Formula	Symmetry	System	Functional	Remark	Result	expt.
HfZr3O8	I-42m	-2.4% biaxial strain in the (001) plane	PBE	-	theoretical electronic band gap 4.4 eV	-
cadmium monosulfide (CdS)	P63mc	-	PBE	-	mass density 4.609 g/cc; mean nearest-neighbour (NN) spacing 2.566 Å; lattice parameter a 4.192 Å; length of lattice vector c 34.20 Å; avg. NN distance at the Cd site (4 neighbors) 2.566 Å	CdS (wurtzite, zincblende): density 4.82 g/cm³ (300 K)
FeCuCs2F6	P-3m1	-	PBE+U	-	ΔE_f -2.5 eV/atom	-
CdPbS2	P3m1	under 2 GPa	PBEsol	-	average electron effective mass 0.38 m0	-
rock-salt SrTe	Fm-3m	-	r²SCAN	-	harmonic average of the effective mass of holes over crystal directions 0.383 m0	-
alpha-BIBO	-	+2.25% (100) biaxial strain	PBE	-	average electron effective mass 0.97 m0	-
WTe2	-	sheet, -0.8% uniaxial strain in its plane, at right angles to a shortest lattice vector	r²SCAN	-	E_vac − E_VBM 4.8 eV	-
Ni3Pt2Co3	P4mm	-	rSCAN	-	net magnetization 1.1 μB per atom	-
AlMn2Sb	P21	-1.6% (100) biaxial strain	PBE	-	density of states within about 0.2 eV of the Fermi energy 0.485 states/eV per atom; spin polarization near E_F -47.99 %; largest single-site spin moment (m_max) 2.283 μ_B; energy difference ΔE with respect to the unstrained lattice 5.188 meV atom⁻¹; ⟨σ_∥⟩ (tension positive) -3.635 GPa	-
ordered Ga1.5Al0.5NAs	Cmm2	-	PBEsol+SOC	-	density of states within about 0.2 eV of the Fermi energy 0.130 states/eV per atom	-
3C-germanium carbide	-	-	LDA	without LO-TO splitting	highest Γ-point phonon frequency 674 cm⁻¹	-
hafnium germanate (HfGeO4)	Cmmm	-1.6% (010) biaxial strain	LDA	-	theoretical E_g^dir 1.745 eV	-
palladium ditelluride (PdTe2)	P-3m1	-1% (0001) biaxial strain	PBEsol	-	frequency of the lowest Γ-point optical mode (negative values denote imaginary frequencies) 83.17 cm⁻¹	-
SnSiGe2	P3m1	-	LDA	-	ΔE_f 0.1 eV/atom	-
In2AlPAs2	Cm	+1.6% uniaxial strain along [010]	LDA	-	lattice parameter a 13.58 Å; lattice constant b 4.185 Å; length of lattice vector c 5.760 Å; mass density 4.895 g/cc; mean nearest-neighbour (NN) spacing 2.442 Å; shortest Al–X distance (X in the first shell) 2.344 Å	-
AlB2-type magnesium diboride	P6/mmm	-	PBE+U	-	density of states within about 0.2 eV of the Fermi energy 0.235 states/eV per atom; average band velocity magnitude at E_F 8.340 10⁵ m/s	-
ordered W0.5Mo0.5O2	P-6m2	-	LDA	-	average electron effective mass 0.65 m0	-
ordered Ge0.5Sn2.5N4	Pm	-	HSE06	-	theoretical electronic band gap 1.3 eV	-
ordered PbHf0.5Ti0.5O3	R3m	-	PBE	-	average electron effective mass 1.21 m0	-
rock-salt SiC	Fm-3m	-	r²SCAN	-	density of states within about 0.2 eV of the Fermi energy 0.109 states/eV per atom	-
Hf5CN4	R-3m	-	PET-MAD-S 1.6 (machine-learned potential)	-	mean atomic volume 12 Å³ per atom	-
Sn2GeSi5	Pm	-	SevenNet-l3i5 (machine-learned potential)	-	frequency of the lowest Γ-point optical mode (negative values denote imaginary frequencies) 63.80 cm⁻¹	-
ordered Al0.75Ga0.25Sb	P-43m	-1% (001) biaxial strain	HSE06@PBE	-	theoretical electronic band gap 1.0 eV	-
Ca6PAsCl6	P4/mmm	-	PBEsol	-	mean atomic volume 26 Å³ per atom	-
Al2InSc3N6	C2	-	PBEsol	-	average electron effective mass 0.45 m0	-
HfZrNb2O8	Pmm2	at 7.5 GPa	PBEsol	-	mean atomic volume 10 Å³ per atom	-
Ruddlesden-Popper Sr2TiO4	I4/mmm	+2% uniaxial strain along [100]	r²SCAN	-	mean atomic volume 14 Å³ per atom	unstrained Sr2TiO4 (I4/mmm): volume 13.58 Å³/atom (diffraction)
Si3CO8	C2	-	HSE06	-	theoretical electronic band gap 7.7 eV	-
ordered Ge0.4Si0.6O2	C2	+1% (001) biaxial strain	PBE	-	lattice parameter a 10.67 Å; lattice constant b 10.37 Å; length of lattice vector c 7.968 Å; mass density 1.922 g/cc; mean nearest-neighbour (NN) spacing 1.658 Å; shortest Si–X distance (X in the first shell) 1.623 Å	-
Sc3GaO6	R3	at 20 GPa	r²SCAN+D3(BJ)-ATM	-	mean atomic volume 11 Å³ per atom	-
Ti2NbHfO8	Cmm2	-	SCAN	doubtful: it includes the strain energy of another functional's geometry	ΔE_f -3.4 eV/atom	-
Hf2PbBaO6	P4/mmm	under 5 GPa	PBE0	-	theoretical E_g^dir 5.572 eV	-